DFT results

[PET-MAD-S 1.6 (machine-learned potential)] Zr2SbAs3S12 in Pm: volume = 28.7 Å³ per atom
[HSE03] β-NaFeO2-type magnesium silicon nitride, on the lattice of MnSiN2: calculated band gap = 5.54 eV [measured: unstrained MgSiN2 (wurtzite-type superstructure, orthorhombic, Pna21): band gap = 5.6 eV (powder, X-ray absorption and emission spectroscopy)]
[DFT (PBEsol)] GaAlNP in P3m1 (remark: without LO-TO splitting): highest zone-center phonon frequency = 544 cm⁻¹
[PET-OMat-S (machine-learned potential)] In4As3Sb in Pmm2: volume = 31.3 Å³ per atom
[MACE-MPA-0+D3(BJ) (machine-learned potential)] Ga4Te2SeS in P3m1, -2.4% uniaxial strain along [11-20]: energy relative to the unstrained cell = 2.915 meV/atom, uniaxial stress, positive in tension = -1.457 GPa
[DFT (r2SCAN)] CePdGa6 in P4/mmm, -2% biaxial strain in the (100) plane: volume = 18.1 Å³ per atom
[DFT (PBE)] tungsten ditelluride, 2D slab, +0.75% biaxial strain in its plane: density of states within about 0.2 eV of the Fermi level = 0.144 states/eV per atom, energy relative to the unstrained cell = 1.636 meV/atom, mean in-plane stress, positive in tension = 0.928 N/m
[PET-OMat-S (machine-learned potential)] HfZrO4 in Cm: volume = 14.9 Å³ per atom